We ran r2SCAN on NbCr2RuCN in Pm and found that its electronic density of states near the Fermi level (within about 0.4 eV) is 0.618 states/eV per atom.
When CuO2 in Fd-3m is calculated with PBE, the electronic density of states near the Fermi level (within about 0.4 eV) is 0.775 states/eV per atom, the spin polarisation in the vicinity of the Fermi level is 61.26 % and the maximum atom-resolved spin moment is 0.316 Bohr magnetons.
We ran r2SCAN on Cu2SnS3 in Cm (-2% uniaxial strain along [100]) and found that its electronic density of states near the Fermi level (within about 0.4 eV) is 0.322 states/eV per atom, its strain energy is 1.523 meV/atom and its uniaxial normal stress (compression negative) is -1.149 GPa.
We ran PW91 on Sc5Sn3 in P63/mcm (lattice fixed to that of Ti5Sn3) and found that its electronic density of states near the Fermi level (within about 0.4 eV) is 0.757 states/eV per atom.
When MnFePt6 in I4/mmm is calculated with PBEsol, the electronic density of states near the Fermi level (within about 0.4 eV) is 0.920 states/eV per atom and the maximum atom-resolved spin moment is 3.689 Bohr magnetons.
We ran PBEsol on Co7PtPd6 in P4/mmm (at 12 gigapascals) and found that its electronic density of states near the Fermi level (within about 0.4 eV) is 1.170 states/eV per atom, its spin polarisation in the vicinity of the Fermi level is -67.44 % and its maximum atom-resolved spin moment is 1.811 Bohr magnetons.
We ran PBEsol on MgCo6P4 in P-6m2 (on the lattice of MgRh6P4) and found that its electronic density of states near the Fermi level (within about 0.4 eV) is 0.795 states/eV per atom, its spin polarisation in the vicinity of the Fermi level is -6.61 % and its maximum atom-resolved spin moment is 0.266 Bohr magnetons.
We ran PBEsol on ordered Zr0.5Ti0.5Si in Pmc21 and found that its electronic density of states near the Fermi level (within about 0.4 eV) is 0.379 states/eV per atom.
We ran PBEsol+SOC on Te in C2/m (at 2 gigapascals) and found that its electronic density of states near the Fermi level (within about 0.4 eV) is 0.545 states/eV per atom.
When TaMo3S7Te in Cm (-1% isotropic strain within the (100) plane) is calculated with vdW-DF-cx (remark: doubtful), the electronic density of states near the Fermi level (within about 0.4 eV) is 0.274 states/eV per atom.
When BaFeO3 in Pm-3m (spin-polarized, FM) is calculated with r2SCAN, the electronic density of states near the Fermi level (within about 0.4 eV) is 0.159 states/eV per atom, the spin polarisation in the vicinity of the Fermi level is 35.05 % and the maximum atom-resolved spin moment is 3.288 Bohr magnetons.
When CoNi3Si8 in Pmmm (at 10 gigapascals) is calculated with LDA (remark: doubtful), the electronic density of states near the Fermi level (within about 0.4 eV) is 0.149 states/eV per atom.
When Nb5Sn3 in I4/mcm is calculated with PBE, the electronic density of states near the Fermi level (within about 0.4 eV) is 0.562 states/eV per atom.
When Hf2ZrC3 in P21/m is calculated with r2SCAN, the electronic density of states near the Fermi level (within about 0.4 eV) is 0.125 states/eV per atom and the energy relative to the P2/m ordering is -0.929 meV/atom.
We ran PBEsol on MnFe2PtPd8 in Pmm2 (on the lattice of MnFe2PtNi8) and found that its electronic density of states near the Fermi level (within about 0.4 eV) is 0.914 states/eV per atom, its spin polarisation in the vicinity of the Fermi level is -15.86 % and its maximum atom-resolved spin moment is 3.258 Bohr magnetons.
We ran LDA on VO2(B) in C2/m and found that its electronic density of states near the Fermi level (within about 0.4 eV) is 0.501 states/eV per atom, its spin polarisation in the vicinity of the Fermi level is 63.28 % and its maximum atom-resolved spin moment is 0.771 Bohr magnetons.
When lacunar spinel Mo4AlS8 in F-43m (at 1.5 gigapascals) is calculated with r2SCAN, the electronic density of states near the Fermi level (within about 0.4 eV) is 0.437 states/eV per atom, the spin polarisation in the vicinity of the Fermi level is -28.72 % and the maximum atom-resolved spin moment is 0.224 Bohr magnetons.
When Nb4Pd3P8 in P-4m2 (at 6 gigapascals) is calculated with AM05, the electronic density of states near the Fermi level (within about 0.4 eV) is 0.400 states/eV per atom.
We ran PBE on Co3Ni5B4 in Amm2 (at 2 gigapascals) and found that its electronic density of states near the Fermi level (within about 0.4 eV) is 0.905 states/eV per atom, its spin polarisation in the vicinity of the Fermi level is -20.27 % and its maximum atom-resolved spin moment is 0.620 Bohr magnetons.
When InB7N8 in P-6m2 is calculated with r2SCAN+SOC (remark: doubtful), the electronic density of states near the Fermi level (within about 0.4 eV) is 0.058 states/eV per atom.
When MnFe2PtNi8 in Pmmm is calculated with PBE, the electronic density of states near the Fermi level (within about 0.4 eV) is 0.824 states/eV per atom, the spin polarisation in the vicinity of the Fermi level is -30.75 % and the maximum atom-resolved spin moment is 3.161 Bohr magnetons.
We ran LDA on Co2Ti2NiCuAl6 in Pmm2 and found that its electronic density of states near the Fermi level (within about 0.4 eV) is 0.688 states/eV per atom.
When ordered PdTe0.5Se1.5 in P21 is calculated with MS2, the electronic density of states near the Fermi level (within about 0.4 eV) is 0.563 states/eV per atom.
We ran LDA on ZrNb5N6 in R32 and found that its electronic density of states near the Fermi level (within about 0.4 eV) is 0.277 states/eV per atom.
We ran PBE+D3(BJ) on Mo4S2Se3Te3 in Pm (-0.75% uniaxial strain along [100]) and found that its electronic density of states near the Fermi level (within about 0.4 eV) is 0.361 states/eV per atom, its strain energy is 0.511 meV/atom and its uniaxial normal stress (compression negative) is -0.991 GPa.
When Sr3CuFe2O6 in P4/mmm (-1.6% isotropic strain within the (001) plane) is calculated with PBEsol, the electronic density of states near the Fermi level (within about 0.4 eV) is 0.426 states/eV per atom, the spin polarisation in the vicinity of the Fermi level is -56.39 %, the maximum atom-resolved spin moment is 2.246 Bohr magnetons and the average in-plane stress (tensile positive) is -4.054 GPa.
We ran PBE on Pt5Pd3Pb2Ge2 in Pmm2 (at 4.5 gigapascals) and found that its electronic density of states near the Fermi level (within about 0.4 eV) is 0.395 states/eV per atom.
We ran PBE on Si2CGe in P3m1 (+3% shear deformation between [11-20] and [1-100]) and found that its electronic density of states near the Fermi level (within about 0.4 eV) is 0.189 states/eV per atom, its strain energy is 1.790 meV/atom and its tangential stress is 1.392 GPa.
We ran PBEsol on ferberite (FeWO4) (spin-polarized, FM) and found that its electronic density of states near the Fermi level (within about 0.4 eV) is 0.481 states/eV per atom, its spin polarisation in the vicinity of the Fermi level is -99.83 % and its maximum atom-resolved spin moment is 3.406 Bohr magnetons. When FeWO4 (P2/c) is measured, the ordered moment is 4.75 μB (for Fe, at 30 K, by neutron diffraction, on a powder).
We ran LDA on ordered RuCl1.5Br1.5 in Pm (+1% isotropic strain within the (001) plane) (remark: doubtful) and found that its electronic density of states near the Fermi level (within about 0.4 eV) is 0.610 states/eV per atom.
When Ti3W3Al2C4 in P3m1 is calculated with PBEsol, the electronic density of states near the Fermi level (within about 0.4 eV) is 0.392 states/eV per atom.
When NbGe2Sb in P3m1 (lattice fixed to that of VGe2Sb) is calculated with optB88-vdW, the electronic density of states near the Fermi level (within about 0.4 eV) is 0.552 states/eV per atom.